Simulation summary

## K2TaSbO6 [P4/mmm], ε_[110] = +1%, uniaxial
rSCAN results
electron effective mass: 0.25 m_e

## InGaS3 [R3c], -3% (0001) biaxial strain
r2SCAN meta-GGA results
theoretical direct gap Eg,dir: 1.036 eV
experimental value: unstrained InGaS3 (P61): band gap = 2.73 eV (imaging spectroscopic ellipsometry)